According to MS2, hercynite (FeAl₂O₄) (remark: in its own antiferromagnetic order) has a net moment of 0.0 μB per atom. In experiments on Zr3Al (Pm-3m), a = 4.372 Å (Cu3Au type). According to rev-vdW-DF2, L12 Zr₃Al has a lattice constant a of 4.355 Å. As measured, SnS2 (P-3m1) has a bulk modulus of 27.9 GPa. According to SCAN, 2H-SnS₂ (P3̄m1) has a bulk modulus of 30 GPa. At the r2SCAN-L level, AlTi₄N₃ MAX phase (remark: the same as without the splitting, since it is a metal in r²SCAN-L) shows a highest phonon at Γ with LO-TO splitting of 605 cm⁻¹. Measurements on In6 S7 (P21/m) find a = 9.088 Å (on the paper's own axes). According to LAK, In6 S7 (P2₁/m) has a lattice constant a of 9.347 Å, a lattice constant b of 3.970 Å, a lattice constant c of 17.825 Å and a cell angle β of 102.27 degrees. According to B3LYP, rhombohedral CrBr₃ (remark: it relaxed far from the starting structure; the highest polar mode's) has a TO phonon at Γ of 298 cm⁻¹. Measurements on Br2 Hg3 Se2 (C2/m) find a = 17.529, b = 9.408, c = 9.775 Å (on the paper's own axes). According to r2SCANh, Br2 Hg3 Se2 (C2/m) has a lattice constant a of 17.901 Å, a lattice constant b of 9.541 Å, a lattice constant c of 9.888 Å and a cell angle β of 90.63 degrees. According to r2SCAN+D4, BiMn2O5 (Pbam) has an energy of formation of -1.9 eV per atom. Experimentally, GaTe (C2/m) has a highest zone-centre phonon of 283.8 cm⁻¹ (monoclinic, angle-resolved polarized Raman). At the vdW-DF3-opt2 level, monoclinic GaTe (remark: without LO-TO splitting) shows a top optical phonon of 270 cm⁻¹. At the optB86b-vdW level, Co1 P1 S3 (C2/m) shows an energy of formation of -0.3 eV per atom. According to r2SCAN+D3, Ru2MnGe (Fm-3m) has a volume of 13 Å³ per atom. Experiment gives Li4GeS4 (Pnma) a = 14.034, b = 7.755, c = 6.15 Å (diffraction, on the paper's own axes). At the HSE06 level, thio-LISICON Li₄GeS₄ shows a lattice constant a of 14.031 Å, a lattice constant b of 7.741 Å and a lattice constant c of 6.129 Å. Experiment gives Ca1 Zn2 (Imma) a formation enthalpy of -22.5 kcal/mol (298 K). At the HSE06+D3 level, Ca1 Zn2 (Imma) shows an energy of formation of -0.3 eV per atom. When Ag3CuS2 (I41/amd) is measured, a = 8.671, c = 11.757 Å (diffraction). According to PBE+D3, jalpaite Ag₃CuS₂ has a lattice constant a of 8.124 Å and a lattice constant c of 12.547 Å. In experiments on UN (Fm-3m), a = 4.888 Å. At the r2SCAN0 level, NaCl-type UN shows a lattice constant a of 4.966 Å. According to r²SCAN, Fe2 O9 Se3 (P6₃/m) has a computed least direct gap of 2.03 eV. According to r²SCAN, Ti4Ni2O (Fd-3m) has a spin moment of Ti of 0.46 μB and a spin moment of Ni of 0.42 μB. Experimentally, Sr2MgSi2O7 (P-421m) has a volume of 13.81 Å³/atom (293 K, diffraction). According to HSEsol, melilite-type Sr₂MgSi₂O₇ has a volume of 14 Å³ per atom. In the lab, Cr2 Se4 Zn1 (Fd-3m) shows a = 10.497 Å (spinel). At the optB88-vdW level, Cr2 Se4 Zn1 (Fd3̄m) shows a lattice constant a of 10.586 Å. In experiments on ZnIn2Te4 (I-4), a = 6.122, c = 12.24 Å (defect chalcopyrite, 298 K). According to PBE, ZnIn2Te4 (I-4) has a lattice constant a of 6.248 Å and a lattice constant c of 12.618 Å. Experiment gives Bi12 O20 Si1 (I23) a bulk modulus of 63 GPa (powder, synchrotron X-ray diffraction under pressure). At the PBE level, Bi12 O20 Si1 (I23) shows a bulk modulus of 51 GPa. Measurements on ZnAl2O4 (Fd-3m) find a bulk modulus of 201.7 GPa (gahnite, powder, isothermal, third-order Birch-Murnaghan, unusually high K' = 7.62). According to PBEsol, Reuss's bound at 300 K, on the crystal relaxed again in that, gahnite (ZnAl₂O₄) has a bulk modulus of 194 GPa. According to r²SCAN, Na2 O4 W1 (Fd3̄m) has an electronic permittivity of 2.73. At the G₀W₀@r2SCAN+U level, ilmenite FeTiO₃ (lattice parameters and atomic positions from r2SCAN+U) shows a computed least direct gap of 1.88 eV.